Calculations on stephanite (Ag5SbS4) with r²SCAN+D3 yield a cell parameter a of 7.772 Å, a b of 12.308 Å and a c-axis lattice parameter of 8.564 Å. In experiments on Ag5SbS4 (Cmc21), a = 7.873, b = 12.467, c = 8.583 Å (diffraction, on the paper's own axes).

Calculations on trigonal disodium sulfite (P-3) with r²SCAN0 yield a V/N of 13 Å3/atom. As measured, Na2SO3 (P-3) has a volume of 13.10 Å³/atom (diffraction).

Calculations on monoclinic niobium triselenide (P21/m) with PBE, Reuss's bound, as under hydrostatic pressure yield a bulk modulus K of 6 GPa.

With HSE06+D3, we obtain for GdScS3 (Pnma) a spin contribution to the Gd magnetic moment of 6.98 μ_B.

Calculations on CsCl-type TiCo with r²SCAN0 yield a c33 of 290 GPa, a c44 of 124 GPa and a c66 of 124 GPa. In experiments on TiCo (Pm-3m), the C44 is 68 GPa (rectangular parallelepiped resonance).

Calculations on zinc-blende copper monobromide with HSEsol yield a top Γ-point phonon frequency ν_max with the long-range dipole-dipole (LO-TO) correction of 170 1/cm and a zone-center LO phonon frequency of 170 1/cm. Experiment gives it a zone-centre LO phonon of 170 cm⁻¹ (zincblende, 40 K).

With DFT-PBEsol, we obtain for spinel cadmium thiochromite (Fd-3m) a heat of formation of -0.7 eV atom⁻¹.

Calculations on alpha-aluminium oxide hydroxide with optB86b-vdW yield a calculated energy gap of 5.8 eV.